Ba<sub>2</sub>In<sub>2</sub>Se<sub>5</sub> [Pbca, #61] by r2SCAN+D3 => lattice constant a 12.263 Å, lattice constant b 13.699 Å, lattice constant c 13.205 Å [measured: a = 12.225, b = 13.657, c = 13.182 Å (diffraction, on the paper's own axes)]
Pb [Fm-3m, #225] by LDA => isotropic shear modulus 13.1 GPa, isotropic Young's modulus 36.3 GPa, isotropic Poisson's ratio 0.384, elastic constant C11 61.1 GPa, elastic constant C12 48.0 GPa, elastic constant C13 48.0 GPa [measured: shear modulus = 5.4 GPa (approximate), Young's modulus = 16 GPa (fcc, 298 K), Poisson's ratio = 0.44 (fcc), C11 = 49.66 GPa (fcc, single crystal, 296 K), C12 = 42.29 GPa (fcc, single crystal, 300 K)]
CeOs<sub>4</sub>P<sub>12</sub> [Im-3, #204] by r2SCAN+D4 => isotropic shear modulus 133 GPa, isotropic Young's modulus 325 GPa, isotropic Poisson's ratio 0.220, elastic constant C11 375 GPa, elastic constant C12 102 GPa, elastic constant C13 102 GPa
FeB-type YNi [Pnma] by MACE-MPA-0 (a learned potential that was trained on PBE), at its own relaxed structure and not DFT's => formation energy -0.43 eV per atom
C14 ScMn<sub>2</sub> by HSEsol => volume 18.4 Å³ per atom
alpha-NiS [P63/mmc] by r2SCAN+rVV10 => elastic constant C33 185 GPa, elastic constant C44 46.3 GPa, elastic constant C66 58.1 GPa
orthorhombic perovskite CaZrO<sub>3</sub> by RPBE => formation energy -3.12 eV per atom [measured: formation enthalpy = -1766.9 kJ/mol (perovskite, 298.15 K)]
scheelite-type CaMoO4 [I41/a] by optB88-vdW => computed band gap 3.31 eV [measured: band gap = 4.76 eV (single crystal, optical absorption edge)]
Tl<sub>2</sub>BiP<sub>2</sub>S<sub>7</sub> [C2/c, #15], on the r2SCAN+rVV10 structure by PBE0 => computed band gap 3.45 eV
Ti<sub>5</sub>Si<sub>3</sub> [P6<sub>3</sub>/mcm, #193] by B3LYP => lattice constant a 7.470 Å, lattice constant c 5.151 Å [measured: a = 7.465, c = 5.162 Å (Mn5Si3 type)]
rock-salt NaF [Fm-3m, #225] by r2SCAN => cohesive energy 3.94 eV per atom [measured: cohesive energy = 182 kcal/mol (six-coordinate structure)]
Cs3Bi2I6Cl3 [P-3m1], on the r2SCAN+rVV10 structure by G0W0 from r2SCAN, plus r2SCAN's shift by spin-orbit coupling => computed band gap 2.75 eV [measured: band gap = 2.07 eV]